AuP2Zr (space group P4/nmm), on the lattice of CuZrP2 by DFT-HSE06 -> theoretical band gap 0.00 eV
As2CoZr2 (space group P63/mmc) by v2-sregTM (remark: doubtful) -> spin polarisation near the Fermi level -25.54 %
N3Ti4 (space group Cmmm) by PET-MAD-S 1.6 (machine-learned potential) -> shear modulus (Hill average) 134.4 GPa, Young's modulus (Hill average) 333.0 GPa, Poisson's ratio (Hill average) 0.239, longitudinal speed of sound in a polycrystal 8.716 km/s, transverse speed of sound in a polycrystal 5.105 km/s, elastic Debye temperature 763.8 K
F6HgRb2 (space group Fm-3m) by DFT-PBEsol (remark: doubtful: the average over energy may be far from the value at the Fermi level itself, and can even change the other way) -> density of states within about 0.2 eV of the Fermi level 0.982 states/eV per atom
FeMn2Ni8Pt (space group Cm), +1.6% biaxial strain in the (100) plane by DFT-HSE06 -> density of states within about 0.4 eV of the Fermi level 0.206 states/eV per atom, spin polarisation near the Fermi level 0.31 %, largest spin moment on one atom 3.942 μB
NbMoN2 (space group P-3m1) by DFT-r2SCAN -> density 8.657 g/cm³, mean distance to the nearest neighbour 2.194 Å, lattice constant a 2.889 Å, lattice constant c 5.753 Å, mean distance from the Nb site to its 6 nearest neighbours 2.220 Å
HfRh8Zn3 (space group P3m1) by DFT-PBEsol -> density of states within about 0.4 eV of the Fermi level 0.718 states/eV per atom
epsilon-Ti2N (space group P42/mnm), +2.4% biaxial strain in the (110) plane by DFT-PBEsol -> density of states within about 0.2 eV of the Fermi level 0.507 states/eV per atom, energy relative to the unstrained cell 19.92 meV/atom, mean in-plane stress, positive in tension 10.70 GPa
B2Ba2CoO6 (space group R-3m) by SOGGA -> density of states within about 0.4 eV of the Fermi level 0.335 states/eV per atom, spin polarisation near the Fermi level -99.86 %, largest spin moment on one atom 2.574 μB
Bi2Se3 (space group P-421c) by sX-LDA -> theoretical smallest direct gap 1.100 eV, median energy of the optical transitions 3.209 eV; vs expt.: Bi2Se3 (tetradymite, R-3m): band gap = 0.27 eV (298 K)
CI2Se4 (space group Pna21) by rVV10 (remark: doubtful: it relaxed to a cell whose proportions differ from the given one's by over 8%) -> formation energy 0.10 eV per atom
HfTaSi4C6 (space group Cm) by DFT-r2SCAN -> theoretical band gap 0.00 eV
N6Zn (space group C2), -3% biaxial strain in the (001) plane, other dimensions held by optPBE-vdW -> hole mass (harmonic mean over directions) 1.727 m_e
tetragonal rutile O2V, spins up-down-up-down by WC (remark: doubtful: differences from other cells or methods may come from unequal k-meshes, smearings or other settings) -> largest spin moment on one atom 0.035 μB
Li2PtH6 (space group Fm-3m), +1% uniaxial strain along [110] by DFT-HSE06 -> theoretical smallest direct gap 5.595 eV, energy relative to the unstrained cell 0.085 meV/atom, uniaxial stress, positive in tension 0.597 GPa
CrN3Ti2 (space group I4/mmm), -2.25% biaxial strain in the (001) plane by DFT-PBEsol -> volume 8.7 Å³ per atom
HfS6SnTa (space group Cm) by rVV10 -> formation energy -1.08 eV per atom
Ge5Si4C (space group Imm2), -0.5% biaxial strain in the (001) plane by DFT-PBEsol -> volume 18.8 Å³ per atom
Ba2Cr4As4N (space group Pmmm), spins ferromagnetic by DFT-PBEsol -> density of states within about 0.4 eV of the Fermi level 0.647 states/eV per atom, spin polarisation near the Fermi level -4.12 %, largest spin moment on one atom 2.381 μB
AlFeOsTi (space group F-43m), +1.2% biaxial strain in the (001) plane by DFT (LDA) -> volume 12.9 Å³ per atom
MoSe8TaTi2 (space group Cm) by rVV10 -> volume 22.5 Å³ per atom
anatase O2Ti, +3.38% shear strain between [001] and [100] by GFN1-xTB (tight binding) -> theoretical smallest direct gap 1.798 eV; vs expt.: unstrained O2Ti (anatase, I41/amd): smallest direct gap = 3.98 eV (experiment quoted from earlier work)
O4Sn3 (space group P21/c), +1.5% uniaxial strain along [001], other dimensions held by rev-vdW-DF2 (remark: doubtful) -> hole mass (harmonic mean over directions) 2.721 m_e
Al6Sr (space group P4/mmm), on the lattice of SrGa6 by DFT-r2SCAN -> density of states within about 0.2 eV of the Fermi level 0.312 states/eV per atom
Ge4Ir4Zr3 (space group Immm) by SOGGA -> density of states within about 0.4 eV of the Fermi level 0.490 states/eV per atom
Fe2Pd9Bi (space group I4/mmm) by DFT-PBEsol (remark: not the ground state) -> magnetic moment 0.74 μB per atom
Ge4Pt3Sr2Zn (space group P-4m2) by DFT-r2SCAN -> formation energy -0.76 eV per atom
F3Ni (space group R-3) by vdW-DF2 -> volume 11.4 Å³ per atom
SeTe (space group C2/m), -2% biaxial strain in the (001) plane by r2SCAN+D3(BJ) -> lattice constant a 5.842 Å, lattice constant b 8.664 Å, lattice constant c 4.953 Å, density 5.732 g/cm³, mean distance to the nearest neighbour 2.587 Å, shortest distance from Te to its first shell of neighbours 2.847 Å
O3SZn4 (space group I-42m), -1.6% uniaxial strain along [110] by DFT-HSE06 -> volume 13.6 Å³ per atom
La2O6U (space group P-3m1) by DFT-HSE06 (remark: doubtful: it includes the strain energy of another functional's geometry) -> formation energy -3.55 eV per atom
C2Nb3 (space group P4/mbm) by DFT-PBEsol -> density of states within about 0.2 eV of the Fermi level 0.438 states/eV per atom, shear modulus (Hill average) 154.1 GPa, Young's modulus (Hill average) 390.2 GPa, elastic constant C11 487.8 GPa, elastic constant C12 185.0 GPa, elastic constant C13 174.0 GPa